Computed values

compound	space group	system	functional	remark	result	measured
In<sub>5</sub>GaS<sub>8</sub>	#82	under 8 GPa pressure	DFT (r2SCAN)	-	lattice parameter a 8.467 Å; lattice constant c 7.555 Å; density 5.521 g/cc; mean nearest-neighbour distance 2.514 Å; minimum first-shell coordination distance d<sub>min</sub> of In 2.513 Å; longest In–neighbour distance in the first coordination sphere 2.793 Å	-
Rb2TiBr4I2	C2/m	-	DFT (r2SCAN)	-	heat of formation -1.69 eV/atom	-
MgScZr<sub>2</sub>N	#123	-	DFT-LDA	-	heat of formation -0.95 eV/atom	-
NiO	#166	-3% [1-100] uniaxial strain	PBEsol+U	-	cell volume per atom 8.5 A^3/atom	unstrained NiO (Fm-3m): volume 9.08 Å³/atom (diffraction)
BeAg2I2Br2	No. 42	-	HSE06+BSE	-	refractive index n at 589 nm with electron-hole interaction 2.164	-
Ag<sub>2</sub>InGaSSe<sub>3</sub>	#1	-	rev-vdW-DF2	doubtful: it includes the strain energy of another functional's geometry	heat of formation -0.42 eV/atom	-
MnHgCl<sub>2</sub>	#12	ε<sub>biax</sub> = +0.8% in the (010) plane	SevenNet-0 (machine-learned potential)	doubtful: it relaxed to a cell whose proportions differ from the given one's by over 8%	highest phonon frequency at q = 0 for the cell used in the calculation 235.2 cm^-1; strain energy 0.236 meV/atom; average in-plane normal stress (+ tensile, − compressive) 0.148 GPa	-
BaInAl3	F222	-	DFT (r2SCAN)	doubtful	DOS within ~0.4 eV of E<sub>F</sub> 0.256 states/eV per atom	-
SeF4	P21	at 2 GPa	rVV10	-	density 3.648 g/cc; mean nearest-neighbour distance 1.813 Å; minimum first-shell coordination distance d<sub>min</sub> of Se 1.743 Å; longest Se–neighbour distance in the first coordination sphere 1.929 Å	-
LaLuO3	P-6m2	-	TASK	doubtful	directional harmonic mean hole mass ⟨1/m<sub>h</sub>*⟩⁻¹ 1.857 m0	-
AlBAsSb	#25	-	PET-MAD-S 1.6 (machine-learned potential)	-	lowest zone-center optical phonon frequency (negative if imaginary) 113.9 cm^-1	-
NaPt<sub>2</sub>Se<sub>3</sub>	#166	-	DFT (PBEsol)	-	lowest zone-center optical phonon frequency (negative if imaginary) 60.85 cm^-1	-
Rb<sub>4</sub>H<sub>2</sub>O<sub>2</sub>BrCl	#6	-	r2SCAN+D3(BJ)-ATM	-	electron effective mass 0.42 m0	-
Hf<sub>2</sub>GeAs<sub>3</sub>	#115	-	DFT (r2SCAN)	-	DOS within ~0.2 eV of E<sub>F</sub> 0.296 states/eV per atom; direction-averaged Drude plasma frequency 4.134 eV; basal-plane Drude plasma energy ħω_p 4.829 eV; bare c-axis plasma frequency ω<sub>p</sub>,c 2.153 eV; product of resistivity and electron mean free path, averaged over directions 20.29 10⁻¹⁶ Ω m²; (ρλ)_ab 15.40 10⁻¹⁶ Ω m²	-
MgInAlS<sub>4</sub>	#82	-	optB88-vdW	doubtful	directional harmonic mean hole mass ⟨1/m<sub>h</sub>*⟩⁻¹ 1.688 m0	-
YZn<sub>2</sub>Ga<sub>2</sub>	#139	under 1.5 GPa pressure	r2SCAN+SOC	-	cell volume per atom 17.6 A^3/atom	-
YCuOSe	#129	-	MACE-MPA-0 (machine-learned potential)	-	heat of formation -2.00 eV/atom	-
Hf<sub>3</sub>ZrRh<sub>2</sub>	#99	-	DFT (r2SCAN)	-	lattice parameter a 3.263 Å; lattice constant c 10.57 Å; density 12.28 g/cc; mean nearest-neighbour distance 2.824 Å; mean bond length at the Zr site for 14-fold coordination 3.121 Å	-
Pt<sub>4</sub>Au	#166	-	EAM (force field)	without LO-TO splitting	maximum zone-center phonon frequency (no LO-TO splitting) 155 cm^-1	-
HfPtNiCu	#216	-	DFT-LDA	-	DOS within ~0.2 eV of E<sub>F</sub> 0.584 states/eV per atom; average Fermi velocity 5.271 10⁵ m/s	-
Nb<sub>2</sub>TaMo	#225	-	DFT (PBEsol)	-	calculated E<sub>g</sub> 0.00 eV	-
Ta<sub>2</sub>WO<sub>8</sub>	#8	-	hybrid DFT (HSE06)	-	cell volume per atom 13.8 A^3/atom	-
Mo<sub>3</sub>WSe<sub>12</sub>	#2	-	AM05+U	-	DOS within ~0.4 eV of E<sub>F</sub> 0.423 states/eV per atom	-
POBr	P4/nmm	-	rev-vdW-DF2	-	lowest zone-center optical phonon frequency (negative if imaginary) -344.0 cm^-1	-